- BeAlGaTe$_4$ (I$\bar{4}$, no. 82), 1 + 1 superlattice: BEEF-vdW E$_{form}$ -0.4 eV atom⁻¹
- Nb2AgRuIr2Cu2 (Pmmm), 1 + 1 superlattice: mBEEF (remark: doubtful: it includes the strain energy of another functional's geometry) E$_{form}$ -0.1 eV atom⁻¹
- ZrAuGa (P6$_3$/mmc, no. 194): LAK E$_{form}$ -0.5 eV atom⁻¹
- Cr$_4$AsP (P4/nmm, no. 129), 2 + 2 superlattice: r²SCAN (remark: not the ground state; doubtful) E$_{form}$ 0.0 eV atom⁻¹
- AgGa$_3$As$_2$Se$_2$ (P$\bar{4}$m2, no. 115): PBEsol+D3(BJ) (remark: doubtful: it includes the strain energy of another functional's geometry) E$_{form}$ -0.3 eV atom⁻¹
- φ-AgIn$_2$ (I4/mcm, no. 140): LAK (remark: doubtful: it includes the strain energy of another functional's geometry) E$_{form}$ 0.0 eV atom⁻¹
- ZrRu$_2$SiGe (P4/mmm, no. 123), 1 + 1 superlattice: r²SCAN E$_{form}$ -0.7 eV atom⁻¹
- SnAt2, sheet: r²SCAN+rVV10 E$_{form}$ -0.6 eV atom⁻¹
- HfPdRuCu (P4/mmm, no. 123), 1 + 1 superlattice: RPA@r²SCAN E$_{form}$ -0.5 eV atom⁻¹
- TiAg (Pmma): AM05 (remark: doubtful: it includes the strain energy of another functional's geometry) E$_{form}$ 0.1 eV atom⁻¹; vs lab value: TiAg (P4/nmm): formation enthalpy = -3.199 kJ/mol (powder, direct synthesis calorimetry)
- Ga₄TeSeS₂ (#156), 3/3 superlattice: PET-OMat-S+D3(BJ) (machine-learned potential) E$_{form}$ -0.5 eV atom⁻¹
- Pt$_2$Pd$_2$SiGe (P4/nmm, no. 129), 2 + 2 superlattice: PET-OMat-S (machine-learned potential) E$_{form}$ -0.5 eV atom⁻¹
- Mg$_2$LaSmCu$_4$ (P$\bar{6}$m2, no. 187), 1 + 1 superlattice: GGA-PBEsol E$_{form}$ -0.1 eV atom⁻¹
- Ta$_2$WMn (P4/mmm, no. 123): mBEEF (remark: doubtful: it includes the strain energy of another functional's geometry) E$_{form}$ -0.1 eV atom⁻¹
- CdSc2O (R-3m): RPA@r²SCAN E$_{form}$ -1.6 eV atom⁻¹
- WPtRhCo (Ama2), 1 + 1 superlattice: GGA-PBEsol E$_{form}$ -0.2 eV atom⁻¹
- Ca$_4$Pt$_4$AlCd (Pmmm, no. 47), 1 + 1 superlattice: GGA-PBEsol E$_{form}$ -0.9 eV atom⁻¹
- La$_2$Ir$_3$NiAs$_2$P$_2$ (P$\bar{4}$m2, no. 115), 1 + 1 superlattice: r²SCAN E$_{form}$ -1.0 eV atom⁻¹
- TiPdGe (Pnma, no. 62): optB88-vdW (remark: doubtful: it includes the strain energy of another functional's geometry) E$_{form}$ -0.6 eV atom⁻¹
- LaYMgAl (P4mm, no. 99): HSE (remark: doubtful: it includes the strain energy of another functional's geometry) E$_{form}$ -0.3 eV atom⁻¹
- Ba$_2$CPNIBr (Cm, no. 8), 1 + 1 superlattice: DFT-LDA E$_{form}$ -1.4 eV atom⁻¹
- BaCaSi4 (P6/mmm), 2 + 2 superlattice: GGA-PBEsol E$_{form}$ -0.4 eV atom⁻¹
- WBO$_4$ (I$\bar{4}$, no. 82): r²SCAN E$_{form}$ -2.0 eV atom⁻¹
- AgScS$_2$ (I$\bar{4}$2d, no. 122): PET-MAD-S 1.6 (machine-learned potential) E$_{form}$ -1.3 eV atom⁻¹
- Ca$_2$La$_2$Zn$_2$Al (R$\bar{3}$m, no. 166), 2 + 2 superlattice: DFT-LDA (remark: doubtful: it includes the strain energy of another functional's geometry) E$_{form}$ -0.1 eV atom⁻¹
- BaSr$_3$In$_4$As$_2$P$_2$ (I4mm, no. 107), 1 + 1 superlattice: r²SCAN E$_{form}$ -0.9 eV atom⁻¹
- Sc$_4$Mn$_2$Fe$_2$Si$_3$Ge (Pm, no. 6), 4 + 4 superlattice: r²SCAN E$_{form}$ -0.6 eV atom⁻¹
- HfTiI$_5$Br (Cm, no. 8), 1 + 1 superlattice: r²SCAN+D3(BJ) (remark: doubtful: it includes the strain energy of another functional's geometry) E$_{form}$ -1.4 eV atom⁻¹
- Ba₂HFI₂ (P2₁/m, monoclinic), 2/2 superlattice: PET-MAD-S 1.6 (machine-learned potential) E$_{form}$ -2.4 eV atom⁻¹
- LaCuAu2 (Cmcm): PET-MAD-S 1.6 (machine-learned potential) E$_{form}$ -0.5 eV atom⁻¹
- Hf$_2$Zr$_2$C$_2$SeS (P$\bar{6}$m2, no. 187), 1 + 1 superlattice: PET-OMAD-S (machine-learned potential) E$_{form}$ -1.4 eV atom⁻¹
- Hf$_3$Ru$_2$Ir (P4/mmm, no. 123): optB88-vdW (remark: doubtful: it includes the strain energy of another functional's geometry) E$_{form}$ -0.9 eV atom⁻¹